Simulation summary

Calculations on orthorhombic MoWZr (Imma) with DFT-PBEsol yield a lattice constant a of 5.318 Å, a lattice constant b of 5.365 Å, a lattice constant c of 7.551 Å, a density of 11.44 g/cm³, a mean distance to the nearest neighbour of 2.818 Å and a shortest distance from Mo to its first shell of neighbours of 2.659 Å.

Calculations on monoclinic PtZrS4 (P2/m) with PBE+D3(BJ) yield a lattice constant a of 5.632 Å, a lattice constant b of 3.609 Å, a lattice constant c of 5.834 Å, a density of 5.813 g/cm³ and a mean distance to the nearest neighbour of 2.451 Å.

When unstrained Zn5V4 (I4/mmm) is measured, a = 8.91, c = 3.224 Å (diffraction). With DFT-PBEsol, we obtain for tetragonal Zn5V4 (I4/mmm) (-0.8% biaxial strain in the (001) plane) a lattice constant a of 8.662 Å, a lattice constant c of 3.198 Å, a density of 7.346 g/cm³, a mean distance to the nearest neighbour of 2.538 Å, a shortest distance from V to its first shell of neighbours of 2.514 Å and a longest distance from V to its first shell of neighbours of 3.198 Å.

Calculations on CSi7 (R3) with DFT-PBEsol yield a lattice constant a of 8.752 Å, a lattice constant c of 5.629 Å, a density of 2.783 g/cm³, a mean distance to the nearest neighbour of 2.078 Å, a shortest distance from C to its first shell of neighbours of 1.904 Å and a longest distance from C to its first shell of neighbours of 1.981 Å.

With DFT-PBE, we obtain for Pb2HfNbO6 (P4/mmm) a lattice constant a of 4.116 Å, a lattice constant c of 8.251 Å, a density of 9.286 g/cm³ and a mean distance to the nearest neighbour of 2.219 Å.

With DFT (LDA), we obtain for HfZr3O8 (C222) a lattice constant a of 5.612 Å, a lattice constant b of 10.55 Å, a lattice constant c of 5.613 Å, a density of 5.797 g/cm³, a mean distance to the nearest neighbour of 2.046 Å and a shortest distance from Zr to its first shell of neighbours of 2.052 Å.

Calculations on monoclinic ordered Ge0.375Si0.625 (Cm) (-1.5% uniaxial strain along [100]) with DFT-PBEsol yield a lattice constant a of 12.74 Å, a lattice constant b of 3.912 Å, a lattice constant c of 6.768 Å, a density of 3.581 g/cm³, a mean distance to the nearest neighbour of 2.362 Å and a shortest distance from Si to its first shell of neighbours of 2.333 Å.

Calculations on monoclinic ordered KNaSi0.25Ge0.75As2 (C2) (-1.2% biaxial strain in the (001) plane) with DFT-PBE yield a lattice constant a of 9.316 Å, a lattice constant b of 12.77 Å, a lattice constant c of 9.616 Å, a density of 3.176 g/cm³, a mean distance to the nearest neighbour of 2.755 Å and a shortest distance from As to its first shell of neighbours of 2.402 Å.

With DFT-PBE, we obtain for orthorhombic Al4Cu2NiPt (Pmmm) (-2% biaxial strain in the (001) plane) a lattice constant a of 2.944 Å, a lattice constant b of 5.808 Å, a lattice constant c of 6.202 Å, a density of 7.654 g/cm³, a mean distance to the nearest neighbour of 2.558 Å and a shortest distance from Al to its first shell of neighbours of 2.531 Å.

When WRb2Cl6 (Fm-3m) at ambient pressure is measured, a = 10.02 Å (synchrotron powder X-ray diffraction). With DFT-PBE, we obtain for cubic WRb2Cl6 (Fm-3m) (at 2 GPa) a lattice constant a of 9.794 Å, a density of 4.012 g/cm³, a mean distance to the nearest neighbour of 2.617 Å, a shortest distance from Cl to its first shell of neighbours of 2.375 Å, a longest distance from Cl to its first shell of neighbours of 2.375 Å and a change in volume of -11.47 %.

Calculations on tetragonal ordered Cd0.5Hg0.5O (P4/mmm) with DFT-PBE yield a lattice constant a of 3.437 Å, a lattice constant c of 4.831 Å, a density of 10.04 g/cm³, a mean distance to the nearest neighbour of 2.415 Å, a shortest distance from O to its first shell of neighbours of 2.415 Å and a longest distance from O to its first shell of neighbours of 2.430 Å.

Calculations on monoclinic ordered Sn0.5Ge0.5O2 (P21/c) with DFT-PBEsol yield a lattice constant a of 4.908 Å, a lattice constant b of 4.911 Å, a lattice constant c of 4.930 Å, a density of 7.149 g/cm³, a mean distance to the nearest neighbour of 1.920 Å and a β of the conventional cell of 93.36 °.

With PBE+U, we obtain for trigonal NiCdNaF6 (P-31c) a lattice constant a of 5.484 Å and a lattice constant c of 9.284 Å.

With DFT-PBE, we obtain for AgInBr2 (P-3m1) a lattice constant a of 4.322 Å, a lattice constant c of 7.498 Å, a density of 5.237 g/cm³, a mean distance to the nearest neighbour of 3.036 Å, a shortest distance from Br to its first shell of neighbours of 2.940 Å and a longest distance from Br to its first shell of neighbours of 2.940 Å.

Calculations on trigonal Ga3P2As (P3m1) with DFT-PBEsol yield a lattice constant a of 3.896 Å, a lattice constant c of 9.544 Å, a density of 4.580 g/cm³ and a mean distance to the nearest neighbour of 2.367 Å.

Calculations on trigonal ordered YSc1.5Ga0.5N3 (P3m1) with DFT-PBEsol yield a lattice constant a of 3.245 Å, a lattice constant c of 15.66 Å, a density of 5.423 g/cm³ and a mean distance to the nearest neighbour of 2.261 Å.

As measured, Ge2Sb2Te5 (trigonal, P-3m1) has a density of 6.35 g/cm³ (single crystal, X-ray density). Calculations on Ge2Sb2Te5 (Cm) with DFT-r2SCAN yield a lattice constant a of 13.60 Å, a lattice constant b of 6.083 Å, a lattice constant c of 9.576 Å, a density of 5.957 g/cm³, a mean distance to the nearest neighbour of 2.818 Å and a β of the conventional cell of 133.7 °.

With DFT-PBEsol, we obtain for cubic ZnNiZr6 (Pm-3) a lattice constant a of 5.366 Å, a density of 7.217 g/cm³ and a mean distance to the nearest neighbour of 2.732 Å.

With DFT-PBE, we obtain for hexagonal AlRu3W3Si2 (P-62m) (at 8 GPa) a lattice constant a of 6.098 Å, a lattice constant c of 3.939 Å, a density of 12.28 g/cm³, a mean distance to the nearest neighbour of 2.446 Å, a shortest distance from W to its first shell of neighbours of 2.662 Å and a longest distance from W to its first shell of neighbours of 3.384 Å.

With DFT-PBE, we obtain for rhombohedral Ga7Ni2Ca3 (R-3m) a lattice constant a of 5.521 Å and a lattice constant c of 25.43 Å.

With DFT-PBEsol, we obtain for monoclinic NbTa5N6 (Cm) (+1% uniaxial strain along [100]) a lattice constant a of 10.36 Å, a lattice constant b of 5.783 Å, a lattice constant c of 5.182 Å, a density of 13.27 g/cm³, a mean distance to the nearest neighbour of 2.077 Å and a shortest distance from Nb to its first shell of neighbours of 2.165 Å.

Calculations on tetragonal Y8O8STe3 (P4/mmm) (at 4 GPa) with DFT-PBEsol yield a lattice constant a of 3.807 Å, a lattice constant c of 23.89 Å, a density of 6.015 g/cm³, a mean distance to the nearest neighbour of 2.415 Å, a shortest distance from S to its first shell of neighbours of 3.211 Å and a longest distance from S to its first shell of neighbours of 3.936 Å.

Calculations on tetragonal GeSc2Se2Te2 (I-4m2) with DFT-PBEsol yield a lattice constant a of 5.588 Å, a lattice constant c of 11.41 Å, a density of 5.365 g/cm³, a mean distance to the nearest neighbour of 2.767 Å, a shortest distance from Ge to its first shell of neighbours of 2.797 Å and a longest distance from Ge to its first shell of neighbours of 2.889 Å.

Calculations on tetragonal Al2LuLaO6 (I-42m) with DFT-PBE yield a lattice constant a of 5.293 Å, a lattice constant c of 7.563 Å, a density of 7.271 g/cm³ and a mean distance to the nearest neighbour of 2.002 Å.